Calculated properties

## trigonal ordered GaSe0.75S0.25 (P3m1), neutral V_Ga (site 1 of 8), 48-atom supercell
r2SCAN+D3(BJ) results
remark: doubtful
net μ_spin per cell: 0.129 μB
max. atomic spin moment ms: 0.026 μB

## WSSe (P3m1)
HSE03 results
computed band gap: 0.92 eV
measured: WSSe (P3m1): optical gap 1.84 eV (film, 1 layer, photoluminescence band centre)

## orthorhombic SrPbLa4O8 (Amm2)
r²SCAN results
formation energy: -3.12 eV atom⁻¹

## alpha-Bi (11-20) surface, d_slab = 6.9 Å
LDA results
electron affinity (EA): 4.54 eV

## orthorhombic YScInN3 (010) surface (Imm2), d_slab = 9.5 Å
PBE results
computed band gap: 1.27 eV

## trigonal In3Al3P3Sb2As (P31m)
LDA results
remark: doubtful: it includes the strain energy of another functional's geometry
formation energy: -0.20 eV atom⁻¹

## anti-K2NiF4-type Sr4Sb2O
PBEsol results
remark: doubtful
average ε∞: 9.723
isotropically averaged refractive index n(λ → ∞): 3.118

## monoclinic CuAgTl2Sn4P8 (C2)
HSE06+D3(BJ) results
remark: doubtful: it includes the strain energy of another functional's geometry
alloy formation enthalpy from the I-4 parent compounds CuTlSn2P4 and AgTlSn2P4: 4.436 meV atom⁻¹

## HfZrSe2Te2 (P2/m), Sb substituting for Te, 12.5% Sb
PBE+D3(BJ) results
DOS near EF (about ±0.4 eV): 0.292 states/eV per atom

## tetragonal IrPdGe (100) surface (P4/nmm), d_slab = 7.7 Å
SevenNet-l3i5 (machine-learned potential) results
surface energy γ: 1.24 J m⁻²

## cubic ordered Al0.25In0.75P (P-43m), Hg_Al, 1-in-4 replacement
r²SCAN results
unit-cell edge length a: 5.818 Å
doped-site bond distance d_avg, averaged over the 4 nearest neighbours: 2.549 Å
relative change in volume per atom: 1.252 %

## InGaAsSb (R3m), (11-20) surface, 6.5 Å film
PBEsol results
surface energy γ: 0.45 J m⁻²

## cubic ordered Si0.5Sn0.5 (110) surface (F-43m), H-terminated 6.4 Å slab
PBE results
ionization energy: 4.74 eV

## NbSn2Se6 (C2/m)
PBE+D3(BJ) results
formation energy: -0.47 eV atom⁻¹

## tetragonal Na2BrF (110) surface (P4/mmm), d_slab = 14.0 Å
PBE results
surface energy γ: -0.07 J m⁻²

## monoclinic MgGeO3 (C2/m)
MACE-MPA-0+D3(BJ) (machine-learned potential) results
G_Hill: 72.16 GPa
Young's modulus E in the Hill approximation: 182.6 GPa
ν_VRH: 0.265
longitudinal acoustic velocity (polycrystalline average): 7.199 km s⁻¹
polycrystalline transverse sound velocity: 4.071 km s⁻¹
Debye temperature ΘD from the average sound velocity: 605.1 K
measured: MgGeO3 (ilmenite structure, R-3): longitudinal speed of sound 7.97 km/s (polycrystal), transverse speed of sound 4.21 km/s (polycrystal)